{"formula": "L10 ZnPt", "sg": "No. 123", "case": "under 7.5 GPa", "xc": "LDA", "D(E) averaged from about 0.2 eV below to about 0.2 eV above E_F [states/eV per atom]": 0.201, "mean magnitude of the group velocity on the Fermi surface [10⁵ m/s]": 11.78}
{"formula": "B2 CoAl", "sg": "Pm-3m", "case": "+1% uniaxial strain along [001]", "xc": "optB86b-vdW", "D(E) averaged from about 0.2 eV below to about 0.2 eV above E_F [states/eV per atom]": 0.423, "direction-averaged ω_p [eV]": 4.024, "basal-plane Drude plasma energy ħω_p [eV]": 3.975, "c-axis Drude plasma frequency [eV]": 4.120, "direction-averaged ρλ [10⁻¹⁶ Ω m²]": 16.80, "ρλ perpendicular to the c-axis [10⁻¹⁶ Ω m²]": 17.75}
{"formula": "ZrHf2C2N", "sg": "No. 164", "case": "cell parameters taken from Hf2TaC2N", "xc": "r2SCAN", "D(E) averaged from about 0.2 eV below to about 0.2 eV above E_F [states/eV per atom]": 0.148}
{"formula": "alpha′-Ag3In", "sg": "Pm-3m", "case": "at 7.5 GPa", "xc": "r2SCAN+D3(BJ)", "remark": "doubtful", "D(E) averaged from about 0.2 eV below to about 0.2 eV above E_F [states/eV per atom]": 0.263}
{"formula": "rock-salt ScSe", "sg": "Fm-3m", "xc": "PBEsol", "D(E) averaged from about 0.2 eV below to about 0.2 eV above E_F [states/eV per atom]": 0.589, "mean magnitude of the group velocity on the Fermi surface [10⁵ m/s]": 6.701, "direction-averaged ω_p [eV]": 6.116, "direction-averaged ρλ [10⁻¹⁶ Ω m²]": 9.313}
{"formula": "NbGa3", "sg": "I4/mmm", "case": "on the lattice of NbAl3", "xc": "PBEsol", "D(E) averaged from about 0.2 eV below to about 0.2 eV above E_F [states/eV per atom]": 0.161, "mean magnitude of the group velocity on the Fermi surface [10⁵ m/s]": 3.395, "direction-averaged ω_p [eV]": 2.170, "basal-plane Drude plasma energy ħω_p [eV]": 2.093, "c-axis Drude plasma frequency [eV]": 2.316, "direction-averaged ρλ [10⁻¹⁶ Ω m²]": 48.40}
{"formula": "MoSi3C4", "sg": "No. 156", "xc": "SCAN", "D(E) averaged from about 0.2 eV below to about 0.2 eV above E_F [states/eV per atom]": 0.158}
{"formula": "hafnium tantalum carbide (HfTaC2)", "sg": "No. 129", "case": "cell parameters taken from HfZrC2", "xc": "WC", "remark": "doubtful", "D(E) averaged from about 0.2 eV below to about 0.2 eV above E_F [states/eV per atom]": 0.292}
{"formula": "Cs-In compound CsIn", "sg": "No. 227", "xc": "PBE", "remark": "doubtful", "D(E) averaged from about 0.2 eV below to about 0.2 eV above E_F [states/eV per atom]": 0.333}
{"formula": "MoTiSiC", "sg": "No. 186", "xc": "r2SCAN", "D(E) averaged from about 0.2 eV below to about 0.2 eV above E_F [states/eV per atom]": 0.326}
{"formula": "Zr2TiN", "sg": "P63/mmc", "case": "on the lattice of Zr2InN", "xc": "r2SCAN", "D(E) averaged from about 0.2 eV below to about 0.2 eV above E_F [states/eV per atom]": 0.767}
{"formula": "B2 RuAl", "xc": "PBEsol", "D(E) averaged from about 0.2 eV below to about 0.2 eV above E_F [states/eV per atom]": 0.778, "mean magnitude of the group velocity on the Fermi surface [10⁵ m/s]": 5.671, "arithmetic mean of the Voigt and Reuss shear moduli [GPa]": 115.5, "isotropic Young's modulus in the Voigt–Reuss–Hill (VRH) scheme [GPa]": 295.0, "elastic tensor component C11 [GPa]": 340.1, "elastic tensor component C12 [GPa]": 160.8, "lab value": "shear modulus = 106 GPa (polycrystal, experimental column of Table 8), Young's modulus = 267 GPa (B2)"}
{"formula": "Nb-Ir compound Nb3Ir", "sg": "No. 223", "case": "cell parameters taken from Nb3Au", "xc": "PBE", "D(E) averaged from about 0.2 eV below to about 0.2 eV above E_F [states/eV per atom]": 0.663}
{"formula": "platinum tin oxide (PtSnO2)", "sg": "No. 166", "case": "cell parameters taken from PtCoO2", "xc": "LDA", "D(E) averaged from about 0.2 eV below to about 0.2 eV above E_F [states/eV per atom]": 0.362, "mean magnitude of the group velocity on the Fermi surface [10⁵ m/s]": 4.701}
{"formula": "Mo-Co-Ag-Cu compound MoCoAgCu", "sg": "No. 119", "case": "cell parameters taken from MoCoNiCu", "xc": "PBE", "D(E) averaged from about 0.2 eV below to about 0.2 eV above E_F [states/eV per atom]": 0.840, "mean magnitude of the group velocity on the Fermi surface [10⁵ m/s]": 2.429, "largest local magnetic moment (spin contribution) [μB]": 0.000}
{"formula": "MAX-phase AlTi2N", "case": "-3% biaxial strain parallel to (0001)", "xc": "PBEsol", "D(E) averaged from about 0.2 eV below to about 0.2 eV above E_F [states/eV per atom]": 0.440, "E(ε) − E(0) [meV/atom]": 27.46, "average in-plane normal stress (+ tensile, − compressive) [GPa]": -12.02}
{"formula": "L21 AlRu2Nb", "xc": "LDA", "D(E) averaged from about 0.2 eV below to about 0.2 eV above E_F [states/eV per atom]": 0.087}
{"formula": "titanium molybdenum silicide (TiMoSi)", "sg": "No. 156", "xc": "PW91", "D(E) averaged from about 0.2 eV below to about 0.2 eV above E_F [states/eV per atom]": 0.625, "mean magnitude of the group velocity on the Fermi surface [10⁵ m/s]": 3.164}
{"formula": "W-Ni compound W3Ni", "sg": "No. 221", "xc": "PBE", "D(E) averaged from about 0.2 eV below to about 0.2 eV above E_F [states/eV per atom]": 0.836}
{"formula": "Ba-Au compound BaAu2", "sg": "No. 191", "case": "+0.5% biaxial strain parallel to (10-10)", "xc": "LDA", "D(E) averaged from about 0.2 eV below to about 0.2 eV above E_F [states/eV per atom]": 0.336, "mean magnitude of the group velocity on the Fermi surface [10⁵ m/s]": 6.078}
{"formula": "platinum dialuminide", "sg": "No. 164", "xc": "PW91+SOC", "D(E) averaged from about 0.2 eV below to about 0.2 eV above E_F [states/eV per atom]": 0.336, "mean magnitude of the group velocity on the Fermi surface [10⁵ m/s]": 6.881}
{"formula": "L21 GaPd2Sc", "xc": "LDA (VWN)", "D(E) averaged from about 0.2 eV below to about 0.2 eV above E_F [states/eV per atom]": 0.487, "mean magnitude of the group velocity on the Fermi surface [10⁵ m/s]": 6.207}
{"formula": "ruthenium cobalt silicide (RuCoSi2)", "sg": "No. 123", "xc": "r2SCAN", "D(E) averaged from about 0.2 eV below to about 0.2 eV above E_F [states/eV per atom]": 0.420, "mean magnitude of the group velocity on the Fermi surface [10⁵ m/s]": 4.063}
{"formula": "AuCu3-type ScIn3", "sg": "Pm-3m", "case": "on the lattice of YIn3", "xc": "PBE", "D(E) averaged from about 0.2 eV below to about 0.2 eV above E_F [states/eV per atom]": 0.508, "mean magnitude of the group velocity on the Fermi surface [10⁵ m/s]": 6.436}